First-principles data

[r2SCAN] NbSSe3Ta (No. 156) (remark: doubtful: it includes the strain energy of another functional's geometry): formation energy = -0.99 eV per atom
[LDA] C6PbSi5 (No. 156) (remark: doubtful: it includes the strain energy of another functional's geometry): formation energy = 0.18 eV per atom
[PBEsol] Fe6Ge6Sc (No. 191), ferromagnetic (remark: doubtful: it includes the strain energy of another functional's geometry): formation energy = -0.34 eV per atom
[rSCAN] AlCuPt (No. 216): formation energy = -0.29 eV per atom
[SevenNet-0 (machine-learned potential)] fluorite-type platinum dialuminide: formation energy = -0.95 eV per atom; vs expt.: formation enthalpy = -0.8706 eV/atom (quoted from the de Boer and Pretorius compilations)
[r2SCAN] cubic CsPbCl3 (Pm-3m): formation energy = -1.75 eV per atom
[PET-OMat-S (machine-learned potential)] Hf4N3V (No. 194): formation energy = -1.29 eV per atom
[PBE] Co2PtSi4Ti (No. 6): formation energy = -0.50 eV per atom
[SevenNet-l3i5 (machine-learned potential)] AuCdIn8 (C222): formation energy = -0.07 eV per atom
[PBE] O8ScTa2Y (No. 82): formation energy = -3.19 eV per atom
[PBEsol] C5Ta2TiW2 (No. 139): formation energy = -0.43 eV per atom
[LDA] thorium dioxide (No. 141): formation energy = -4.02 eV per atom; vs expt.: ThO2 (Fm-3m): formation enthalpy = -1228 kJ/mol (298 K)
[PBEsol] Ge2O6SnTi (No. 160): formation energy = -1.87 eV per atom
[SCAN] ordered Si0.1Ge0.9 (No. 44): formation energy = 0.01 eV per atom
[PBE] Ga4PSb3 (Amm2): formation energy = -0.17 eV per atom
[rev-vdW-DF2] N2ScY (No. 12) (remark: doubtful: it includes the strain energy of another functional's geometry): formation energy = -1.98 eV per atom
[LAK] BiCsLa (No. 139) (remark: doubtful: it includes the strain energy of another functional's geometry): formation energy = -0.66 eV per atom
[r2SCAN] Al5GaN6 (No. 156) (remark: doubtful: it includes the strain energy of another functional's geometry): formation energy = -1.44 eV per atom
[LAK] In2MnPbTe4 (I-42m) (remark: doubtful: it includes the strain energy of another functional's geometry): formation energy = -0.20 eV per atom
[PBEsol] Cd2MgSe4Zn (No. 6) (remark: doubtful: it includes the strain energy of another functional's geometry): formation energy = -0.68 eV per atom
[PBE] Co13Ta11V2 (No. 166): formation energy = -0.24 eV per atom
[PBE] As2O8Zn3 (No. 15): formation energy = -1.30 eV per atom
[r2SCAN] Pt2TiZn (No. 225): formation energy = -0.82 eV per atom
[PBE] GeSi3TaW (No. 38): formation energy = -0.26 eV per atom